First-principles data

| Formula | Symmetry | Case | Method | Result | expt. |
|---|---|---|---|---|---|
| Ag3VO4 | P212121 | - | r2SCAN | bulk modulus B 44 GPa | - |
| Ba7ScHf6O20(OH) | No. 1 | - | r2SCAN | V/N 14 Å³ per atom | - |
| BaCoRuH6 | No. 9 | - | r²SCANh | V/N 11 Å³ per atom | - |
| NiIrCl5 | P-3 | - | r²SCAN+U+rVV10 | V/N 21 Å³ per atom | - |
| ZnCrTiSe3S | No. 44 | - | r²SCAN+rVV10 | ρ 5.09 g cm⁻³; decomposition energy ΔEd (compound minus competing phases) 44 meV/atom; energy of cohesion 4.14 eV atom⁻¹ | - |
| FeVO3 | No. 33 | - | r²SCAN, by a search for non-collinear orders | total magnetization from a noncollinear calculation 0.00 μB per formula unit | - |
| TaN | No. 187 | - | PBEsol | elastic shear modulus 249 GPa; Young's modulus (Y) 609 GPa | TaN (hcp): Young's modulus 575.6 GPa |
| alpha-Bi2Se3 | - | - | r²SCAN+D4 | bulk modulus B 31 GPa | bulk modulus 32.9 GPa (powder, equation-of-state fit) |
| Ni2Al5 | No. 15 | - | r2SCAN | V/N 14 Å³ per atom | - |
| Al2SeF4 | No. 38 | - | r²SCAN+rVV10 | ρ 3.16 g cm⁻³; decomposition energy ΔEd (compound minus competing phases) 42 meV/atom; energy of cohesion 5.13 eV atom⁻¹ | - |
| MnF2 | No. 186 | - | r²SCAN+U | formation energy -2.9 eV atom⁻¹ | MnF2 (P42/mnm): formation enthalpy -189 kcal/mol (single crystal, 298 K) |
| MoF6·H2O | No. 8 | - | r²SCAN+rVV10 | V/N 11 Å³ per atom | - |
| NaYbSiO4 | No. 62 | - | r2SCAN | V/N 13 Å³ per atom | - |
| KHf10Ta10Te10 | No. 87 | - | a learned potential, on a structure that the potential relaxed and DFT didn't | volume of the MLFF-optimized structure without DFT optimization 25.66 Å³ per atom; MLIP formation energy (MLIP-relaxed structure, no DFT relaxation) -0.531 eV atom⁻¹; MLIP energy above competing phases (MLIP-relaxed structure, no DFT relaxation) 67 meV/atom | - |
| Ga3WN5 | No. 7 | - | r2SCAN | net magnetization 0.0 μ_B/atom | - |
| Ba2AsI | No. 166 | - | r2SCAN | V/N 42 Å³ per atom | - |
| CsFeO2 | Cc | - | r²SCAN+U | largest atomic magnetic moment 3.67 μ_B; net magnetization 0.00 T; energy by which FM order is favored over the best competing order -345 meV per magnetic atom | CsFeO2 (Pbca): ordered moment 3.9 μB (for Fe, neutron powder diffraction) |
| TaF | No. 166 | - | r2SCAN | net magnetization 0.0 μ_B/atom | - |
| NiRuTaTe2 | No. 62 | - | r²SCAN+rVV10 | bulk modulus B 56 GPa | - |
| SnCF8 | No. 14 | - | r²SCAN+rVV10 | formation energy -2.3 eV atom⁻¹ | - |
| MnScN2 | No. 123 | - | r2SCAN | net magnetization 0.0 μ_B/atom | - |
| NaCaCuCl4 | No. 62 | - | r2SCAN | formation energy -1.9 eV atom⁻¹ | - |
| Li2FeO3 | C2/c | double counting: following, bands: pbesol, kelvin: 600 | PBEsol+DMFT at 600 K, paramagnetic | paramagnetic bandgap Eg calculated with DMFT 0.0 eV; largest screened local moment along one axis from paramagnetic DMFT 3.81 μ_B; maximum instantaneous local moment along a single axis (DMFT) 3.96 μ_B | - |
| MgBe4CN2 | R-3m | - | diffusion Monte Carlo on cohesion (with LDA's fixed nodes) | atomisation energy per atom calculated with diffusion QMC 4.86 eV atom⁻¹ | - |
| SrAlO2F | No. 1 | - | r2SCAN | ρ 3.81 g cm⁻³; decomposition energy ΔEd (compound minus competing phases) 65 meV/atom; energy of cohesion 5.93 eV atom⁻¹ | - |
| Co5Ge | No. 11 | - | r2SCAN | bulk modulus B 188 GPa | - |
| AgGaNb2S5 | Pmn21 | - | r²SCAN+rVV10 | net magnetization 0.0 μ_B/atom | - |
| CoMnCr2Te6 | P-31m | - | r²SCAN with spin-orbit coupling in second variation | r2SCAN m_orb at the site with the largest local moment 0.029 μ_B | - |
| ZrTaCo2 | Pmmn | - | PBEsol | V/N 15 Å³ per atom | - |
| CPN3 | No. 167 | - | r²SCAN+rVV10 | computed Eg^dir 1.06 eV | - |
| Co2PdZn2 | No. 123 | - | r2SCAN | V/N 13 Å³ per atom | - |
| V8WGe | No. 10 | - | r2SCAN | elastic shear modulus 52 GPa; Young's modulus (Y) 143 GPa | - |